Simulation summary

## monoclinic Zr$_3$Ge$_3$N$_8$ (C2)
r²SCAN results
cell volume per atom: 13 Å^3/atom

## 4H-SiC (P63mc), -0.8% biaxial strain in the (0001) plane
Tersoff (force field) results
strain energy E$_s$: 2.522 meV atom⁻¹
average in-plane stress (σ$_{xx}$ + σ$_{yy}$)/2 (tensile > 0): -4.919 GPa

## thortveitite (Sc2Si2O7) (C2/m), -3% biaxial strain in the (001) plane, other dimensions held
PBEsol results
mean nearest-neighbour (NN) spacing: 1.692 Å
d$_{min}$(Sc–first shell): 2.023 Å
distance from scandium to the furthest atom in its first coordination sphere: 2.119 Å

## trigonal In$_3$GaN$_4$ (P3m1), biaxial ε$_∥$ = +1.2%, (10$\bar{1}$0) plane
PBE results
strain energy E$_s$: 3.055 meV atom⁻¹
average in-plane stress (σ$_{xx}$ + σ$_{yy}$)/2 (tensile > 0): 2.745 GPa

## B1 MgTe
r²SCAN results
cell volume per atom: 26 Å^3/atom
expt.: MgTe (P63mc): volume 32.42 Å³/atom (diffraction)

## perovskite TiFeO$_3$, biaxial ε$_∥$ = -1%, (100) plane
PBEsol results
remark: not the ground state
cell volume per atom: 10 Å^3/atom
expt.: unstrained TiFeO3 (R-3): volume 10.53 Å³/atom (diffraction)

## TmCu2In (Fm-3m)
r²SCAN results
net magnetization: 0.4 Bohr magnetons per atom

## tetragonal CaCdF$_4$ (P4/mmm), ε$_{biax}$ = +1.6% in the (100) plane, all other strains zero
PBE results
lowest q = 0 optical phonon frequency ν$_{opt}$ (minus sign if imaginary): 72.52 cm-1

## orthorhombic TaNb (Cmmm)
PBE results
near-Fermi-level density of states (DOS, window half-width ≈ 0.2 eV): 1.436 states/eV per atom
mean Fermi velocity ⟨v$_F$⟩: 5.247 10⁵ m/s

## orthorhombic SnTe (Pnma)
LDA results
remark: doubtful: it includes the strain energy of another functional's geometry
energy difference ΔE with respect to the Cmcm phase: -2.76 meV atom⁻¹

## CuInSe2 (P-4m2), +2% biaxial strain in the (001) plane
WC results
cell volume per atom: 24 Å^3/atom
expt.: unstrained CuInSe2 (I-42d): volume 24.29 Å³/atom (diffraction)

## O3-NaVS$_2$ (R$\bar{3}$m), in the NaCrS$_2$ lattice
PBEsol results
net magnetization: 0.5 Bohr magnetons per atom

## Pb2ZrSnO6 (P4mm)
vdW-DF-C09 results
lowest q = 0 optical phonon frequency ν$_{opt}$ (minus sign if imaginary): -114.5 cm-1

## rhombohedral PbSrF$_4$ (R$\bar{3}$m)
optB88-vdW results
formation energy per atom: -3.6 eV/atom

## trigonal WMoSe$_2$Te$_2$ (P3m1), biaxial ε$_∥$ = +1%, (0001) plane
rev-vdW-DF2 results
m$_e$*: 0.57 m_e

## SrPbSi2O6 (P4/mmm)
PBE results
remark: without LO-TO splitting
top zone-centre optical mode: 658 cm-1

## monoclinic BeZn$_3$Te$_4$ (Pm)
PBE results
cell volume per atom: 28 Å^3/atom

## orthorhombic HfTiCSi (Pmn2$_1$)
PBEsol results
unit-cell edge length a: 3.040 Å
lattice constant b: 6.955 Å
cell parameter along the c axis: 5.093 Å
ρ: 8.218 g cm⁻³
mean nearest-neighbour (NN) spacing: 2.218 Å
d$_{min}$(Ti–first shell): 2.113 Å

## trigonal GaAl$_2$ (P$\bar{3}$m1), biaxial ε$_∥$ = -1.2%, (0001) plane
BLYP results
remark: doubtful: the k-mesh, or the interpolation on it, may be too coarse
average in-plane stress (σ$_{xx}$ + σ$_{yy}$)/2 (tensile > 0): -1.200 GPa

## orthorhombic Cs$_2$CoS$_2$ (Ibam)
PBE results
cell volume per atom: 32 Å^3/atom

## orthorhombic Al$_4$P$_3$Bi (Amm2)
B3LYP results
calculated smallest direct gap: 1.204 eV

## rhombohedral Mg$_2$SnGeO$_6$ (R3)
rigid-ion Morse (force field) results
elastic stiffness c44: 57.75 GPa
Poisson's ratio from the Hill-averaged bulk and shear moduli: 0.294
polycrystalline longitudinal sound velocity: 7.188 km s⁻¹
shear sound speed (polycrystalline): 3.885 km s⁻¹
Debye temperature derived from elastic moduli: 586.5 K

## paraelectric LiNbO$_3$ (R$\bar{3}$c), ε$_{biax}$ = +1.5% in the (0001) plane, all other strains zero
HSE06@PBE results
calculated smallest direct gap: 4.460 eV
expt.: unstrained LiNbO3 (R3c): smallest direct gap 4.3 eV (single crystal, 298 K, direct transition)

## hexagonal W$_2$MoTaS$_8$ (P$\bar{6}$m2)
PBE+D3(BJ) results
formation energy per atom: -1.0 eV/atom

## trigonal In$_2$GaP$_3$ (P3m1)
r²SCAN results
elastic stiffness c33: 147.5 GPa
elastic stiffness c44: 34.56 GPa
Poisson's ratio from the Hill-averaged bulk and shear moduli: 0.272
H$_V$ (empirical estimate): 5.909 GPa
polycrystalline longitudinal sound velocity: 5.244 km s⁻¹
shear sound speed (polycrystalline): 2.936 km s⁻¹

## trigonal In$_2$AlSb$_3$ (P3m1)
r²SCAN results
elastic stiffness c33: 92.83 GPa
elastic stiffness c44: 22.36 GPa
Poisson's ratio from the Hill-averaged bulk and shear moduli: 0.275
H$_V$ (empirical estimate): 3.832 GPa
polycrystalline longitudinal sound velocity: 3.974 km s⁻¹
shear sound speed (polycrystalline): 2.214 km s⁻¹

## monoclinic LiVF$_4$ (P2$_1$/c)
PBE+U results
formation energy per atom: -3.2 eV/atom

## cubic LiCd (Pm$\bar{3}$m)
PBEsol results
ρ: 5.751 g cm⁻³
mean nearest-neighbour (NN) spacing: 2.818 Å
unit-cell edge length a: 3.254 Å
⟨d$_{NN}$⟩ (Cd site, 8-fold coordination): 2.818 Å

## hexagonal YCo$_5$ (P6/mmm)
PBEsol results
ρ: 8.083 g cm⁻³
mean nearest-neighbour (NN) spacing: 2.461 Å
unit-cell edge length a: 4.834 Å
cell parameter along the c axis: 3.894 Å
mean distance between the Co site and its first-shell neighbors: 2.403 Å
expt.: density 7.58 g/cm³ (CaCu5 type), a = 4.94, c = 3.98 Å

## wurtzite InN (P63mc)
PBE results
cell volume per atom: 17 Å^3/atom
expt.: volume 15.39 Å³/atom (diffraction)

## Ga4AlAsPSb3 (Cm), -3% uniaxial strain along [001]
PET-MAD-S 1.6+D3(BJ) (machine-learned potential) results
cell volume per atom: 25 Å^3/atom

## trigonal ZrSSe (P3m1)
rVV10 results
remark: without LO-TO splitting
top zone-centre optical mode: 296 cm-1